Calculated properties

When the (100) surface of WMo (P4/nmm) (6.7 Å film) is calculated with r2SCAN, the mean nearest-neighbour distance is 2.664 angstrom, the distance between the top and bottom atomic planes of the slab is 4.348 angstrom and the minimum interatomic distance is 2.657 angstrom.

When CuAuAl2Se4 (I-4) is calculated with TASK, the CBM effective mass is 0.18 m_e.

When a silver-on-nickel substitution in NiP2 (No. 58) (x_Ag = 25%) is calculated with PBEsol+DMFT, the maximum long-time d-shell magnetic moment in the paramagnetic phase is 0.049 μ_B and the max. d-shell μ_inst is 1.042 μ_B.

We ran HSE06 on a zirconium-on-scandium substitution (14-fold site) in Sc4PtCu2Ga (No. 166) (1 of 16 replaced) and found that its electronic density of states near the Fermi level (within about 0.4 eV) is 0.494 states/eV per atom.

We ran PBEsol on a neutral silver vacancy defect (site 2 of 2) in RbAgBr3 (No. 87) (30-atom host supercell, chemical potentials taken from the elemental phases) and found that its E_form is 1.37 eV.

We ran LDA on CuGa4 (No. 152) and found that its electronic density of states near the Fermi level (within about 0.4 eV) is 0.339 states/eV per atom.

We ran r2SCAN on a zinc-on-niobium substitution in L12 NbRu3 (No. 221) (1 of 8 replaced) and found that its lattice parameter along the a axis is 3.863 angstrom, its ⟨d_NN⟩ (dopant site, 12-fold coordination) is 2.683 angstrom and its change in average atomic volume is -0.691 %.

When a (11-20) slab of K3Cl2I (No. 164) (d_slab = 6.9 Å) is calculated with N12-SX, the valence band maximum below the vacuum level is 5.66 eV.

As measured, undoped Mg2SiO4 (forsterite, olivine, Pnma) has a band gap of 8.8 eV (approximate). When a titanium-on-silicon substitution in Mg2SiO4 (No. 36) (1 of 10 replaced) is calculated with r2SCANh, the computed largest energy gap near the Fermi level is 4.190 eV and the computed energy separation between the highest filled and lowest empty states is 4.190 eV.

We ran vdW-DF-cx on a neutral native magnesium interstitial in Mg3La3Ir2Au (No. 157) (simulation box of 27 atoms) and found that its electronic density of states near the Fermi level (within about 0.4 eV) is 0.624 states/eV per atom.

Experimentally, BaCu3InS4 (Ama2) has a band gap of 2.02 eV (UV-vis diffuse reflectance). We ran r2SCAN+SOC on BaCu3InS4 (No. 40) and found that its computed largest energy gap near the Fermi level is 1.146 eV and its computed energy separation between the highest filled and lowest empty states is 1.146 eV.

We ran PBEsol on a (110) slab of NbW2Ge2Si4 (No. 107) (d_slab = 6.9 Å) and found that its WF is 4.34 eV.

When a rhodium-on-mercury substitution in beta-HgS (1 of 16 replaced) is calculated with PET-OMat-S (machine-learned potential), the substitution energy E_sub is 0.97 eV.

We ran SevenNet-l3i5 (machine-learned potential) on a neutral nickel-on-silver antisite (site 7 of 8) in NiAg8In5 (No. 6) (28-atom host supercell, chemical potentials taken from the elemental phases) and found that its E_form is 0.10 eV.

We ran PBEsol on the (110) surface of VCrFe2 (F-43m) (8.0 Å film) and found that its electronic density of states near the Fermi level (within about 0.2 eV) is 1.092 states/eV per atom, its spin polarization near the Fermi level is 6.46 % and its largest single-site spin moment (m_max) is 2.000 μ_B.

When a (11-20) slab of BaAgBi (No. 187) (d_slab = 9.7 Å) is calculated with HSE06, the computed E_g^dir is 0.377 eV.

We ran HSE06+D3(BJ) on VPt3Te8 (P-3m1) and found that its largest single-site spin moment (m_max) is 2.090 μ_B.

We ran TASK on an oxygen-on-phosphorus substitution (next to 3 Hf and 3 Ti) in Hf3TiBi2P2 (No. 156) (x_O = 25%) and found that its electronic density of states near the Fermi level (within about 0.4 eV) is 0.422 states/eV per atom.

We ran PET-OMat-S (machine-learned potential) on a ruthenium-on-zinc substitution in kesterite Cu2ZnGeS4 (No. 82) (1 of 4 replaced) and found that its substitution energy E_sub is 2.38 eV.

When a (11-20) slab of La3Bi2Te (No. 164) (d_slab = 4.6 Å) is calculated with r2SCAN, the WF is 2.96 eV.

We ran BEEF-vdW on a magnesium-on-vanadium substitution in MAX-phase V2GaC (1 of 16 replaced) (remark: doubtful: it includes the strain energy of another functional's geometry) and found that its substitution energy E_sub is 1.76 eV.

We ran v2-sregTM on a neutral O vacancy (site 5 of 8) in HfNbTi2O8 (Pmm2) (24-atom cell) and found that its electronic density of states near the Fermi level (within about 0.4 eV) is 0.342 states/eV per atom.

When a (10-11) slab of Au7Ag6 (No. 166) (d_slab = 13.9 Å) is calculated with PET-OMat-S (machine-learned potential), the specific surface energy is 0.64 J m-2.

When an iodine-on-sulfur substitution in InS (No. 58) (1 of 16 replaced) is calculated with HSE06 (remark: doubtful: it includes the strain energy of another functional's geometry), the substitution energy E_sub is 1.65 eV.

We ran r2SCAN on S substituting for O (site 2 of 5) in Y3WO7 (C2221) (1 in 28) and found that its substitution energy E_sub is 4.11 eV.

We ran PBEsol on Sn3C2Si7 (No. 8) and found that its electronic density of states near the Fermi level (within about 0.4 eV) is 0.261 states/eV per atom.

When NaLi7 (No. 229) is calculated with WC, the electronic density of states near the Fermi level (within about 0.4 eV) is 0.454 states/eV per atom, the maximum phonon frequency at Γ (simulation cell) is 316.9 1/cm and the mixing enthalpy (reference states: Na and Li, both in space group Im-3m) is 24.83 meV atom⁻¹.

We ran EAM (force field) on a (100) slab of Mg4PdAl (No. 97) (d_slab = 10.1 Å) and found that its specific surface energy is 0.63 J m-2.

We ran HSE06 on a neutral gallium vacancy defect (site 1 of 5) in Ca2Ga7Ge (No. 115) (30-atom host supercell, chemical potentials taken from the elemental phases) (remark: doubtful: it includes the strain energy of another functional's geometry) and found that its E_form is 0.53 eV.

We ran r2SCAN on RhTeBr (No. 156) (remark: doubtful: it includes the strain energy of another functional's geometry) and found that its enthalpy of formation is -0.63 eV atom⁻¹.

We ran r2SCAN on Pb substituting for Ru in RuAl2 (Fddd) (1 in 8) and found that its lattice parameter along the a axis is 4.726 angstrom, its b lattice parameter is 8.139 angstrom, its lattice constant c is 9.071 angstrom, its ⟨d_NN⟩ (dopant site, 10-fold coordination) is 2.807 angstrom and its change in average atomic volume is 5.775 %.

We ran vdW-DF3-opt1 on the (10-10) surface of La3In2Ge (P-3m1) (14.0 Å film) and found that its WF is 3.28 eV.